{"formula": "HfZrSi2O8", "sg": "I-4", "case": "+1% uniaxial strain along [001]", "xc": "GGA-PBEsol", "me* [m₀]": 6.44}
{"formula": "alpha-quartz SiO2", "sg": "P3_221", "case": "-2% equibiaxial strain in (0001)", "expt.": "unstrained SiO2 (P42/mnm): optical gap = 8.75 eV (single crystal, 290 K, optical absorption threshold)", "xc": "GGA-PBE", "calculated smallest valence-to-conduction band gap at the same k-point [eV]": 6.042}